Calculated properties

| crystal | space group | system | theory | result | experiment |
|---|---|---|---|---|---|
| ThPd₂H₂(112̄0) surface | P6/mmm, No. 191 | 6.9 Å thick | DFT (r2SCAN) | calculated band gap 0.0 eV | - |
| CeNiAs | P6₃/mmc, No. 194 | neutral Ce vacancy, supercell of 24 atoms | DFT-PBEsol | total spin moment ms of the cell 3.538 Bohr magnetons; highest spin moment of any atom 0.467 Bohr magnetons | - |
| ordered Cd₀.₅Hg₀.₅S(100) surface | Pmn2₁, No. 31 | 8.5 Å thick | DFT (r2SCAN) | E_vac − E_VBM 6.1 eV | - |
| α-GeTe | R3m, No. 160 | neutral Ge self-interstitial, 32-atom supercell at -1.6% (0001) epitaxial strain | DFT-PBEsol | maximum host-atom displacement Δr_max 0.698 Å | - |
| MgCdSe2 | P63mc | (10-10) surface, 11.2 Å film | DFT-PBE | calculated direct gap Eg,dir 1.193 eV | - |
| rhombohedral CrCl₃ | - | - | rev-vdW-DF2 | mean atomic volume 22 Å3/atom | CrCl3 (P3212): volume = 22.60 Å³/atom (diffraction) |
| Ti3WSi8 | Pm | Sn substituting for Si (next to 4 Si and 4 Ti), 1 in 32 | SevenNet-l3i5 (machine-learned potential) | substitutional energy 1.2 eV | - |
| KNiPS₄ | P4₂/mnm, No. 136 | Cs on the K site, site fraction 1/4 | DFT-PBEsol | cell length a 8.287 Å; c lattice constant 11.06 Å; average distance from the dopant site to its 8 nearest neighbors 3.552 Å; change in cell volume per atom 4.000 % | - |
| TiGeO₄ | Cmmm, No. 65 | neutral Ge vacancy, 24-site supercell, all Δμ = 0 relative to the elemental phases | SevenNet-l3i5 (machine-learned potential) | E_form 10.3 eV | - |
| TiPdSi₂ | P2₁/m, No. 11 | - | DFT (LDA) | DOS within ~0.2 eV of EF 0.348 states/eV per atom | - |
| ordered Hf₀.₅Zr₀.₅S₂ | C2/m, No. 12 | - | r²SCAN+D3(BJ) | average layer-to-layer distance 5.850 Å | - |
| Fe₃PtNi₈ | Pmmm, No. 47 | Co on the Ni site (site 1 of 5), 12.5% Co-doped | DFT-PBEsol | cell length a 3.569 Å; cell parameter along the b axis 3.534 Å; c lattice constant 10.51 Å; average distance from the dopant site to its 12 nearest neighbors 2.471 Å; change in cell volume per atom -0.149 % | - |